tetragonal SrYCr₂O₈ (space group I-4m2), neutral vacancy on the O sublattice (site 2 of 2), 36-atom cell, from the pure elements
functional: PBEsol
formation energy: 4.19 eV

monoclinic Cu₂ZnGeSTe₃ (space group Cm), Au at the Zn position, 1 in 4
functional: BEEF-vdW
density of states within about 0.4 eV of the Fermi level: 0.265 states/eV per atom

tetragonal RbBe₄As₃ (space group P4/mmm), neutral vacancy on the As sublattice (4-fold site), 32-atom cell
functional: HSE06
calculated widest gap near the Fermi level: 1.153 eV
calculated gap between filled and empty levels: 0.000 eV
net spin moment of the cell: 0.999 μB
largest spin moment on one atom: 0.067 μB

SrZn, (001) film, about 12 Å thick
functional: optB88-vdW
work function: 1.59 eV

Cr3C (space group Pnma), (010) surface, 6.6 Å film
functional: r²SCAN
remark: doubtful
magnetic moment: 0.47 μB/atom

molybdenum (Mo)
functional: PET-OMat-S (machine-learned potential)
volume: 15.8 Å³/atom
lab value: volume = 15.59 Å³/atom (diffraction)

monoclinic Cd₄OSe₂S (space group Pc)
functional: r²SCAN
hole mass (harmonic mean over directions): 0.324 m_e
energy of mixing from Cd4OS3 and Cd4OSe3 in the Pmn21 structure: -0.282 meV/atom

monoclinic La₁₂Ag₂AuZn₆Al₃ (space group C2/m)
functional: r²SCAN
density: 6.517 g/cm³
mean distance to the nearest neighbour: 3.218 Å
lattice constant a: 9.248 Å
lattice constant b: 16.09 Å
lattice constant c: 9.250 Å
β of the conventional cell: 109.1 °

orthorhombic SrMg₄Ga₂ (space group Cmmm), neutral vacancy on the Sr sublattice, 42-atom cell
functional: r²SCAN
mean outward shift of the defect site's first shell of neighbours: -0.026 Å
largest shift of a host atom: 0.119 Å

tetragonal TiV₃Mo₄Pd₄ (space group I4mm)
functional: HSE06
density of states within about 0.4 eV of the Fermi level: 0.490 states/eV per atom
energy of mixing from VMoPd and TiMoPd in the P4/nmm structure: -10.38 meV/atom

cubic MgRuCoSi (space group F-43m), (110) surface plane, 10.3 Å film
functional: r²SCAN
density of states within about 0.2 eV of the Fermi level: 0.637 states/eV per atom

rock-salt gallium monotelluride (space group Fm-3m), (001) surface plane, 17.4 Å film
functional: vdW-DF-cx
work function: 4.66 eV

CaAlTaO5 (space group C2/c), Cd substituting for Al, 1 in 4
functional: r²SCAN
calculated widest gap near the Fermi level: 3.689 eV
calculated gap between filled and empty levels: 0.216 eV

Ti2InGa (space group P4/mmm), neutral Ti vacancy, 32-atom cell
functional: r²SCAN
mean outward shift of the defect site's first shell of neighbours: -0.036 Å
largest shift of a host atom: 0.051 Å

trigonal TlMnSbI₆ (space group P312), (11-20) surface plane, 15.0 Å film
functional: HISS
largest spin moment on one atom: 4.726 μB

In2Ga3P5 (space group I-4m2), neutral In vacancy, 30-atom cell, from the pure elements
functional: PET-OMat-S (machine-learned potential)
formation energy: 3.61 eV

monoclinic Ir₂Ga (space group P2/m), Pd at the Ir position (next to 6 Ga and 7 Ir), 1 in 16
functional: HSE06
substitution energy: -0.42 eV

PtCuAl6 (space group P4/mmm), In substituting for Al (site 1 of 3), 1 in 24
functional: PBEsol
density of states within about 0.4 eV of the Fermi level: 0.361 states/eV per atom

tetragonal Ti₅Co₄Cu (space group P4/mmm), (101) surface plane, 11.5 Å film
functional: r²SCAN
remark: doubtful
work function: 3.92 eV

orthorhombic Fe₃PtPd₂ (space group Pmmm), (110) surface plane, 6.5 Å film
functional: PET-OMat-S (machine-learned potential)
surface energy: 1.69 J/m2

tetragonal Fe₆CoGe (space group P4/mmm), neutral Ge-on-Co antisite defect, 32-atom cell, from the pure elements
functional: MACE-MPA-0 (machine-learned potential)
formation energy: -0.44 eV

monoclinic InGaSe₃ (space group Cc)
functional: r²SCAN
bulk modulus: 30 GPa

monoclinic SrP₄ (space group P2₁/c), neutral P interstitial, 30-atom cell
functional: vdW-DF2
remark: doubtful: the moment doesn't fit the electron count, so bands are partly filled on this k-mesh
net spin moment of the cell: 0.618 μB
largest spin moment on one atom: 0.091 μB

Au2In (space group Cmc21)
functional: PET-OMAD-S (machine-learned potential)
volume: 19.1 Å³/atom

triclinic Bi₃Sb₃S₂Te₇ (space group P1), Se at the Te position (site 1 of 7), 1 in 14
functional: r2SCAN0
calculated widest gap near the Fermi level: 1.379 eV
calculated gap between filled and empty levels: 1.379 eV

gamma-disodium molybdate, neutral vacancy on the Mo sublattice, 28-atom cell
functional: HSE06
mean outward shift of the defect site's first shell of neighbours: -0.723 Å
largest shift of a host atom: 1.796 Å

monoclinic Ag₂Co₂TeO₆ (space group C2/m)
functional: r²SCAN
mean distance from Co to its 6 nearest neighbours: 2.098 Å

cubic NaSrAs (space group F-43m), (110) surface plane, 10.1 Å film
functional: revTPSS
remark: doubtful: it includes the strain energy of another functional's geometry
surface energy: 0.54 J/m2

YbNi2Si2 (space group I4/mmm), (100) surface, 3.9 Å film
functional: SevenNet-l3i5 (machine-learned potential)
surface energy: 1.18 J/m2

monoclinic zirconium trialuminide (ZrAl₃) (space group C2/m)
functional: r²SCAN
density of states within about 0.4 eV of the Fermi level: 0.244 states/eV per atom

orthorhombic CuPS (space group Pnma), (010) surface plane, 7.1 Å film
functional: PBEsol
surface energy: 0.57 J/m2

tetragonal RhPdCu₆ (space group P4/mmm), neutral Rh-on-Cu antisite defect (next to 8 Cu, 2 Pd and 2 Rh), 32-atom cell
functional: r2SCAN+SOC
density of states within about 0.4 eV of the Fermi level: 0.687 states/eV per atom